Bi2OSe2, neutral Se vacancy (4-fold site) in a sheet, 20-atom cell by PBE (remark: doubtful) => electron affinity (EA) 4.45 eV
tetragonal LaOH (space group #129) by PBE => unit-cell edge length a 8.095 Å, cell parameter along the c axis 5.725 Å, volumetric mass density 5.521 g/cm^3, average nearest-neighbour interatomic distance 2.454 Å, mean La–neighbor distance (8 nearest neighbors) 2.486 Å; vs experiment: a = 8.076, c = 5.726 Å (synchrotron X-ray powder diffraction)
tetragonal GaCd₂CuS₄ (space group #121), Ag incorporated on the Cu sublattice, 1/5 substitution by r2SCAN => unit-cell edge length a 5.603 Å, cell parameter along the c axis 11.27 Å, mean dopant-site bond length (CN = 4) 2.553 Å, relative change in volume per atom 1.444 %
rhombohedral NbTaNa₂O₆ (space group #146) by SevenNet-0 (machine-learned potential) => incompressibility 111 GPa
cubic InAl₃N₄ (space group #215), Zn incorporated on the In sublattice, 1/4 substitution by PBE => computed largest spacing between adjacent energy levels near the Fermi level 2.344 eV, computed HOMO-LUMO energy gap ΔE_HL 0.000 eV
Ga2AlN3 (space group P3m1) by LDA => unit-cell edge length a 3.130 Å, cell parameter along the c axis 15.24 Å
cubic Al₄AsN₃ (space group #221) by PET-OMAD-S (machine-learned potential) (remark: doubtful: the cell and its end members may not have kept one structure) => mixing energy relative to AlN and AlAs in the Fm-3m structure 764.5 meV/atom
2H-PbI₂, biaxially strained by -0.75% in the (0001) plane by HSE06@PBE => computed largest spacing between adjacent energy levels near the Fermi level 2.793 eV, computed HOMO-LUMO energy gap ΔE_HL 2.793 eV; vs experiment: unstrained PbI2 (P-3m1): band gap 2.5 eV
rhombohedral ScNaO₂ (space group #166), Cd incorporated on the Na sublattice, +4.5% biaxial strain in the (0001) plane, 1/7 doping by PBEsol => unit-cell edge length a 3.292 Å, cell parameter along the c axis 16.16 Å, mean dopant-site bond length (CN = 6) 2.562 Å, relative change in volume per atom 1.675 %
trigonal B₃As₂Sb (space group #156), neutral antisite Sb on the As sublattice (site 1 of 2), 24-atom host supercell, chemical potentials taken from the elemental phases by PBEsol => defect formation energy 0.84 eV
CoAl (space group R-3m) by PBE => magnetization M 0.34 μB/atom
tetragonal Ag₂CaP₂ (space group #139), (100) facet, thickness t = 6.3 Å by PBE => work function 3.86 eV
InAlN2 (space group P3m1), Hg substituting for Al (site 1 of 3), 1 in 9 by revPBE (remark: doubtful: it includes the strain energy of another functional's geometry) => substitutional energy 4.49 eV
tetragonal CuCdF₄ (space group #140) by PBEsol+U => magnetization M 0.17 μB/atom
AuPb2 (space group I4/mcm) by RPBE => DOS near E_F (about ±0.4 eV) 0.402 states/eV per atom
cubic Al₁₂Mo (space group #204), neutral Al self-interstitial, supercell size: 26 atoms, chemical potential limit: Mo-rich by PET-OMAD-S (machine-learned potential) => defect formation energy 2.16 eV
trigonal Li₂RbH₃ (space group #164), Cd incorporated on the Li sublattice, 1/8 substitution by SCAN (remark: doubtful: it includes the strain energy of another functional's geometry) => substitutional energy 2.16 eV
monoclinic GaInSb₂ (space group #8) by PBEsol => formation energy from the elements -0.06 eV atom⁻¹
MgO (space group Fm-3m), N substituting for O, 1 in 16 by PBEsol+D3(BJ) => total spin magnetic moment of the cell 1 Bohr magnetons, largest atomic spin magnetic moment 0.563 Bohr magnetons
CdZnS2 (space group R3m), (11-20) surface, 11.8 Å film by PBE => electron affinity (EA) 4.12 eV
Hf3ZrTi2N6 (space group P-1), Nb substituting for Ti, 1 in 4 by LDA (remark: doubtful: it includes the strain energy of another functional's geometry) => substitutional energy 1.34 eV
monoclinic ZrO2 (space group P21/c), (010) surface, 5.2 Å film by PBE (remark: doubtful: it includes the strain energy of another functional's geometry) => surface energy per unit area 2.37 J m-2; vs experiment: ZrO2 (monoclinic, P21/c): mean surface energy 2.9 J/m² (surface enthalpy, hydrated surface, averaged over facets, calorimetry on nanoparticles)
hexagonal NiRu₃ (space group #187), Mn incorporated on the Ni sublattice, +1% biaxial strain in the (0001) plane, 1/9 doping by PBE => DOS near E_F (about ±0.4 eV) 1.065 states/eV per atom, spin polarisation of the electronic states near the Fermi level -1.69 %, total spin magnetic moment of the cell 3.407 Bohr magnetons, largest atomic spin magnetic moment 2.829 Bohr magnetons
scheelite-type YVO4 (space group I41/a) by PBE => formation energy from the elements -3.02 eV atom⁻¹
Bi₂Sb₂SeTeS₄, freestanding sheet by PBE0@PBE => computed bandgap 1.81 eV
orthorhombic AlInSc₂N₄ (space group #25), neutral In vacancy defect, supercell of 32 atoms by r²SCAN+rVV10 (remark: doubtful: the moment doesn't fit the electron count, so bands are partly filled on this k-mesh) => total spin magnetic moment of the cell 2.778 Bohr magnetons, largest atomic spin magnetic moment 0.307 Bohr magnetons
rhombohedral HfTiCN (space group #160), neutral antisite Hf on the Ti sublattice, 28-atom host supercell, chemical potentials taken from the elemental phases by r2SCAN => defect formation energy -0.19 eV
rhombohedral SiGe (space group #166), Sb incorporated on the Ge sublattice, 1/14 substitution by PBEsol => computed largest spacing between adjacent energy levels near the Fermi level 0.337 eV, computed HOMO-LUMO energy gap ΔE_HL 0.000 eV; vs experiment: Si0.5Ge0.5 (alloy, amorphous): optical gap 1.45 eV (film, hydrogenated a-Si,Ge:H, about 50 at.% Ge, glow discharge, Tauc plot)
orthorhombic Si₂CGe (space group #31) by PBEsol => unit-cell edge length a 3.379 Å, cell length b 7.147 Å, cell parameter along the c axis 4.864 Å, volumetric mass density 3.981 g/cm^3, average nearest-neighbour interatomic distance 2.015 Å, shortest nearest-neighbor distance 1.907 Å
orthorhombic NiPtGe (space group #59), (100) facet, thickness t = 7.0 Å by PBEsol => work function 4.87 eV
B1 CaSe, (001) facet, thickness t = 17.9 Å by GLLB-SC => computed bandgap 4.32 eV; vs experiment: bulk CaSe (Fm-3m): band gap 3.85 eV
ScAl3O6 (space group R3) by HSE06 => computed largest spacing between adjacent energy levels near the Fermi level 7.203 eV, computed HOMO-LUMO energy gap ΔE_HL 7.203 eV